Simulation summary

Formula	Symmetry	Case	Functional	Remark	Result	observed
Si₃CGe₂	I4̄m2	(100)-oriented surface, 7.2 Å film	DFT-LDA	-	work function 4.74 eV	-
HfMoC	P3m1	(11-20) surface, 6.3 Å film	DFT (PBEsol)	-	density of states within about 0.2 eV of the Fermi level 0.709 states/eV per atom	-
Pd₄Co₂Si₃	Amm2	(010)-oriented surface, 20.6 Å film	DFT (PBE)	doubtful: it includes the strain energy of another functional's geometry	surface energy 2.00 J/m2	-
rock-salt LaSe	-	neutral Se vacancy, 32-atom cell, La-rich	rev-vdW-DF2	doubtful: it includes the strain energy of another functional's geometry	defect formation energy 0.35 eV	-
Ge₂BiSbTeSe₄	Cm	-	DFT (PBEsol)	doubtful: it includes the strain energy of another functional's geometry	energy of formation -0.18 eV/atom	-
NbWO₄	Cmmm	-	DFT (PBE)	-	bulk modulus 258 GPa	-
In3Al2P2As3	R3m	-	r2SCAN meta-GGA	-	mean electron mass 0.09 m_e	-
WCoB	Pnma	-	DFT (PBEsol)	-	energy of formation -0.50 eV/atom	-
ZrO2	Pca21	(100) surface, 7.9 Å film	rigid-ion Morse (force field)	doubtful: the cells may differ in a second way, such as a distortion that only some of them made, so their differences needn't come from the stated change	surface energy 2.10 J/m2	ZrO2 (monoclinic, P21/c): mean surface energy = 3.4 J/m² (surface enthalpy, anhydrous surface, averaged over facets, calorimetry on nanoparticles)
ordered PdGe₀.₅Si₀.₅	P2₁/m	-	DFT (PBEsol)	-	shortest distance between two atoms 2.422 Å	-
MgSnPb3Se3Te2	Cm	-	SevenNet-0 (machine-learned potential)	doubtful: the cell and its end members may not have kept one structure	energy of mixing from MgPb4Se3Te2 and MgSn4Se3Te2 in the Cm structure -0.591 meV/atom	-
Bi₂FeAlO₆	R3	-	HSE06 hybrid DFT	-	calculated widest gap near the Fermi level 3.076 eV; calculated gap between filled and empty levels 3.076 eV; largest spin moment on one atom 4.193 μB	-
antiperovskite Sr₃PbO	Pm3̄m	-	DFT (PBEsol)	-	volume 26.9 Å³/atom	volume = 27.32 Å³/atom (diffraction)
LiCa₂Mg₂B₃N₆	Fmmm	-	DFT (PBEsol)	-	bulk modulus 99 GPa	-
Pb₂ScTaO₆	Amm2	-	optB88-vdW	-	calculated widest gap near the Fermi level 2.708 eV; calculated gap between filled and empty levels 2.708 eV	-
fcc Cu	-	(110)-oriented surface, 3.8 Å film	LDA (VWN)	doubtful	density of states within about 0.2 eV of the Fermi level 0.360 states/eV per atom	-
InGaAlN₃	P2₁	-	DFT (PBE)	-	calculated band gap 1.88 eV	-
InAlSbAs	P3m1	(112̄0)-oriented surface, 6.6 Å film	r2SCAN+D3(BJ)-ATM	-	calculated smallest direct gap 1.394 eV	-
zinc-blende ZnTe	-	(110)-oriented surface, 13.1 Å film	DFT (PBEsol)	-	ionization energy 5.23 eV	ionisation energy = 5.76 eV ((110) face)
LiGaO₂	Pna2₁	-	DFT (PBEsol)	-	energy of formation -2.10 eV/atom	-
Cu₃Sn	P6₃/mmc	(0001)-oriented surface, 6.3 Å film	DFT-LDA	-	density of states within about 0.2 eV of the Fermi level 0.376 states/eV per atom	-
CdInAlO4	R3m	Si substituting for Al, 1 in 4	DFT (PBE)	-	substitution energy 1.40 eV	-
ordered Ta₀.₅Nb₀.₅P	P6̄m2	(112̄0)-oriented surface, 6.6 Å film	DFT (PBEsol)	-	mean distance to the nearest neighbour 2.462 Å; distance between the film's outermost nuclei 4.999 Å; shortest distance between two atoms 2.439 Å	-
Ga4P3N	P-43m	neutral Cu interstitial, 32-atom cell, from the pure elements	PET-OMAD-S (machine-learned potential)	-	defect formation energy 0.93 eV	-
ordered Cd₀.₅Zn₀.₅O	P3m1	neutral Cd vacancy, 36-atom cell, from the pure elements	DFT (PBE)	-	defect formation energy 4.53 eV	-
tetragonal SiS2	I-42d	(110) surface, 14.0 Å film	DFT (PBE)	-	ionization energy 6.78 eV	-
Al₃Ga₃As₂P₄	Cm	-	DFT (PBE)	doubtful: it includes the strain energy of another functional's geometry	energy of mixing from AlGaAs2 and AlGaP2 in the Cm structure 2.387 meV/atom	-
ordered Ge₀.₁Si₀.₉	I4̄m2	-	DFT (PBE)	-	calculated widest gap near the Fermi level 0.571 eV; calculated gap between filled and empty levels 0.571 eV	-
alpha-SnO	-	-	MACE-MPA-0 (machine-learned potential)	doubtful: it includes the strain energy of another functional's geometry	energy of formation -1.40 eV/atom	formation enthalpy = -68.4 kcal/mol (single crystal, 298 K)
MoGaAs	I4mm	-	DFT (PBEsol)	-	lattice constant a 3.281 Å; lattice constant c 8.346 Å	-
PbSnS₂	P2₁/m	atomically thin sheet, 2 layers	DFT-LDA	doubtful	mean electron mass 0.19 m_e	-
ZrGeO₄	I4₁/a	(001)-oriented surface, 7.9 Å film	BLYP	-	ionization energy 7.39 eV	-